| crystal | symmetry | system | functional | remark | result | experimental value |
|---|---|---|---|---|---|---|
| monoclinic NaHS | P2_1/m, #11 | neutral missing H atom (v_H), 36-atom simulation cell | r2SCAN | - | net spin moment of the cell 1.001 μB; largest spin moment on one atom 0.491 μB | - |
| rock-salt NaBr | Fm-3m, #225 | (001) surface plane, thickness t = 6.0 Å | r2SCAN | - | ionization energy 6.86 eV | - |
| rhombohedral Fe2CoNi3O8 (iron cobalt nickel oxide) | R-3m, #166 | - | PBEsol | doubtful | net moment 0.36 μB/atom | - |
| SrCaTe2 | P4/mmm | (110) surface, 16.2 Å film | HSE06@PBE | - | computed band gap 2.62 eV | - |
| LiRuSn4 | I4/mcm | neutral Li-on-Sn antisite, 24-atom cell | PBE | - | mean outward shift of the defect site's first shell of neighbours -0.016 Å; largest shift of a host atom 0.217 Å | - |
| monoclinic Pd4Ni2SnGe2 (palladium nickel tin germanide) | Pm, #6 | - | r2SCAN | - | density 10.11 g/cm³; mean distance to the nearest neighbour 2.475 Å; lattice constant a 6.496 Å; lattice constant b 3.568 Å; lattice constant c 6.523 Å; β of the conventional cell 118.7 ° | - |
| tetragonal YTiGe (yttrium titanium germanide) | P4/nmm, #129 | (100) surface plane, thickness t = 8.0 Å | r2SCAN | doubtful: it includes the strain energy of another functional's geometry | surface energy 1.68 J/m2 | - |
| orthorhombic intermetallic V3Ga | Cmmm, #65 | (010) surface plane, thickness t = 6.2 Å | r2SCAN+rVV10 | doubtful: it includes the strain energy of another functional's geometry | surface energy 2.32 J/m2 | - |
| monoclinic HfSnS2Se2 | Pm, #6 | nanosheet, 2-layer | optB88-vdW | - | cleavage energy 0.33 J/m2 | - |
| 6R-PbI2 | - | nanosheet, 3-layer | revPBE+D3(BJ) | - | electron affinity 3.59 eV | - |
| monoclinic W3S5Te | Cm, #8 | nanosheet, 2-layer | LDA | - | computed band gap 0.97 eV | - |
| Ga3AlPAs3 | R3m | (11-20) surface, 9.9 Å film | PBEsol | - | surface energy 0.75 J/m2 | - |
| trigonal WN (tungsten nitride) | P3m1, #156 | substitutional O on the N site (O_N), +1.2% (0001) epitaxial strain, dopant fraction 1/18 | LAK | - | density of states within about 0.4 eV of the Fermi level 0.441 states/eV per atom | - |
| cubic Ag | Fm-3m, #225 | (111) surface plane, thickness t = 7.0 Å | r2SCAN+SOC | - | computed band gap 0.00 eV | bulk Ag (Fm-3m): band gap 0 eV (a metal, no gap) |
| trigonal ordered Al0.5In0.5N | P3m1, #156 | - | RPBE | doubtful: the cell and its end members may not have kept one structure | energy of mixing from AlN and InN in the P63mc structure 127.0 meV/atom | - |
| hexagonal ZrN (zirconium nitride) | P6_3/mmc, #194 | (10-10) surface plane, thickness t = 11.0 Å | PBE | - | density of states within about 0.2 eV of the Fermi level 0.378 states/eV per atom | - |
| MgZnO2 | P3m1 | (11-20) surface, 9.9 Å film | HSE06 | - | computed smallest direct gap 3.666 eV | MgZnO2 (alloy, P63mc): band gap 4.5 eV (film) |
| SnGeSe4 | P2/m | sheet, 3 layers | r2SCAN+D3(BJ) | - | computed band gap 0.22 eV | - |
| monoclinic ordered Hf0.5Zr0.5Se2 | P2_1/m, #11 | - | HSE06@PBE | - | computed band gap 0.91 eV | - |
| alpha-quartz SiO2 | - | (0001) surface plane, thickness t = 7.3 Å | revPBE | - | electron affinity 4.57 eV | SiO2 (amorphous): electron affinity 0.9 eV (298 K) |
| orthorhombic In3Ga2P3As2 | Imm2, #44 | (010) surface plane, thickness t = 8.2 Å | PBEsol | - | surface energy 0.66 J/m2 | - |
| CoB | Pnma | (100) surface, 10.2 Å film | r2SCAN | - | density of states at the Fermi level 0.421 states/eV per atom | - |
| PtF4 | Fdd2 | (100) surface, 11.6 Å film | PBEsol | - | computed band gap 0.00 eV | - |
| cubic Ca3SnTe4 (calcium tin telluride) | Pm-3m, #221 | - | PBEsol | - | energy of formation -1.29 eV/atom | - |
| ZB GaAs | - | (110) surface plane, thickness t = 4.0 Å | rev-vdW-DF2 | - | computed smallest direct gap 1.696 eV | bulk GaAs (sphalerite, F-43m): band gap 1.42 eV (298 K) |
| rhombohedral GeSb2Te4 | R-3m, #166 | neutral missing Te atom (v_Te) (next to 3 Ge and 3 Te), 28-atom simulation cell | optB88-vdW | - | density of states within about 0.4 eV of the Fermi level 0.503 states/eV per atom | - |
| Si3H | - | sheet, with Cl for the outermost H | PBEsol | - | mean distance to the nearest neighbour 2.208 Å; height between the outermost atoms 11.15 Å; distance from a replaced site to the nearest atom of the rest of the film 2.064 Å | - |
| SnGeSi2O8 | Pmmm | - | SevenNet-0 (machine-learned potential) | - | volume 9.6 Å³/atom | - |
| wurtzite ZnO | - | (10-10) surface plane, thickness t = 11.2 Å | LDA | doubtful: it includes the strain energy of another functional's geometry | surface energy 1.11 J/m2 | - |
| orthorhombic GeS | Pnma, #62 | - | rev-vdW-DF2 | - | computed band gap 1.09 eV | band gap 1.6 eV |
| rhombohedral ZnS (zinc sulfide) | R3m, #160 | substitutional P on the S site (P_S), -1% (111) epitaxial strain, dopant fraction 1/16 | PBE | doubtful: it includes the strain energy of another functional's geometry | substitution energy 2.32 eV | - |
| orthorhombic IrNiGe2 (iridium nickel germanide) | Pmn2_1, #31 | (100) surface plane, thickness t = 3.6 Å | SevenNet-l3i5 (machine-learned potential) | - | surface energy 0.84 J/m2 | - |